compound, space group, case, theory, remark, volume [Å³ per atom], experiment
sodium tin arsenide NaSn2As2, R-3m, external pressure of 1 GPa, PBE, -, 26, NaSn2As2 (R-3m) at ambient pressure: volume 25.55 Å³/atom (diffraction)
zirconium hafnium oxide Zr3HfO8, P4/mmm, -, r2SCAN, -, 11, -
lead tin selenide PbSnSe2, P4/mmm, -, TPSS, -, 29, -
barium zirconium titanium oxide Ba2ZrTiO6, Pmm2, -0.8% [100] uniaxial strain, PBEsol, -, 14, -
iridium silicide Ir2Si, P6_3/mmc, external pressure of 20 GPa, AM05, -, 13, -
yttrium copper oxide Y2CuO4, I4/mmm, external pressure of 6 GPa, PBEsol, -, 12, -
K2LiVS4, Fddd, -2% biaxial strain in the (001) plane, PET-MAD-S 1.6 (machine-learned potential), -, 25, -
ZnCuRh4O8, F-43m, -1.2% biaxial strain in the (111) plane, PET-OMAD-S (machine-learned potential), -, 11, -
titanium oxide TiO2, P3_221, -1.6% [1-100] uniaxial strain, GFN1-xTB (tight binding), -, 17, unstrained TiO2 (P42/mnm): volume 10.41 Å³/atom (diffraction)
PdAg3, P-6m2, -, PBEsol, -, 16, -
intermetallic AgCu, P3m1, under biaxial strain of -2.25% in the (11-20) plane, r2SCAN, -, 14, -
hexagonal MnSb, -, -, SevenNet-0 (machine-learned potential), -, 20, volume 21.26 Å³/atom (diffraction)
AsGa3P2, P3m1, +1.5% [0001] uniaxial strain, PET-OMat-S (machine-learned potential), -, 22, -
zincblende PbSe, -, -, PBE, -, 41, "PbSe (Fm-3m): volume 28.67 Å³/atom (298 K, diffraction)"
Hf2ZrSnO8, R3m, -, SevenNet-l3i5 (machine-learned potential), -, 11, -
hafnium titanium nickel silicide HfTi2NiSi4, Pm, -, PET-OMat-S (machine-learned potential), -, 15, -
Mg2CdZnTe4, P3m1, P3m1 order with 40% unlike pairs, PBEsol, -, 32, -
NiP2O6, P-31m, -, PBEsol, not the ground state, 8, -
GeO4Sn, I-4m2, +1.2% [001] uniaxial strain, r2SCAN, -, 12, -
GeO8Si3, Cmmm, under biaxial strain of -0.8% in the (001) plane, PET-OMAD-S (machine-learned potential), -, 8, -
Bi2Se, P-3m1, +2.4% uniaxial strain along [11-20], GFN1-xTB (tight binding), doubtful: it relaxed to a cell whose proportions differ from the given one's by over 8%, 29, -
alpha-C2SiTi3, -, under biaxial strain of +0.8% in the (0001) plane, LDA, -, 12, unstrained C2SiTi3 (P63/mmc): volume 11.89 Å³/atom (diffraction)
intermetallic MoRu, P-6m2, under biaxial strain of -3.6% in the (0001) plane, r2SCAN, -, 14, -
Ge2SbScTe5, P3m1, -, rev-vdW-DF2, -, 29, -
CNNbTa, P3m1, -, PBEsol, -, 13, -
lithium indium carbide LiInC12, P6/mmm, -, r2SCAN, doubtful: it relaxed to a cell whose proportions differ from the given one's by over 8%, 12, -
Cd2SeTe, R3m, -, Stillinger-Weber (force field), -, 31, -
iron cobalt silicide Fe3Co3Si2, R3m, under biaxial strain of +0.5% in the (0001) plane, MACE-MPA-0 (machine-learned potential), -, 11, -
scandium gallium aluminum oxide ScGa2AlO6, Cm, under biaxial strain of -0.75% in the (100) plane, MACE-MPA-0 (machine-learned potential), -, 11, -
zinc tin oxide ZnSnO3, C2/m, +1% [010] uniaxial strain, PBEsol, -, 12, -
intermetallic Eu2CdZn, P4/mmm, external pressure of 2 GPa, PET-OMat-S (machine-learned potential), -, 27, -
rocksalt CdSe, -, +3.6% [111] uniaxial strain, PET-OMat-S (machine-learned potential), -, 24, unstrained CdSe (P63mc): volume 28.05 Å³/atom (diffraction)